With PBE+D3, we obtain for tetragonal Bi₄Sb [I4/mmm, #139] a theoretical bandgap energy of 0.00 eV.
Calculations on thiospinel CoNi₂S₄ [Fd-3m, #227] with LDA yield a cell volume per atom of 13.8 Å^3/atom.
Experimentally, SiC (3C, F-43m) has a smallest direct gap of 6.0 eV (298 K). With GFN1-xTB (tight binding), we obtain for 4H-SiC [P63mc] (started as P63mc (form 1)) a theoretical min. direct gap of 3.118 eV.
In the lab, unstrained NiFe (P4/mmm) shows a volume of 11.49 Å³/atom (diffraction). Calculations on rhombohedral NiFe [R-3m, #166] ((0001) in-plane biaxial strain of +1%) with SevenNet-0 (machine-learned potential) yield a cell volume per atom of 11.4 Å^3/atom.
Calculations on orthorhombic FeNiBi₂ [Cmmm, #65] (uniaxially strained by +2.4% along [100]) with GGA-PBEsol yield a DOS near E_F (about ±0.4 eV) of 0.867 states/eV per atom, a spin polarization ratio near the Fermi energy of -32.60 %, a highest spin moment of any atom of 2.397 μB, an energy relative to the unstrained structure of 3.040 meV atom⁻¹ and an axial stress under uniaxial loading (tensile positive) of 2.057 GPa.
With PET-MAD-S 1.6 (machine-learned potential), we obtain for trigonal Ta₅VC₆ [P-3m1, #164] (remark: without LO-TO splitting) a highest Γ-point phonon frequency of 656 1/cm.
Calculations on trigonal AgCuCl₂ [P3m1, #156] ((0001) in-plane biaxial strain of -1.2%) with GGA-PBE yield a lowest optical-branch frequency at the BZ center (negative for an imaginary mode) of 25.59 1/cm.
With HSE06@PBE, we obtain for orthorhombic GeSi₂ [Imm2, #44] a theoretical bandgap energy of 1.09 eV.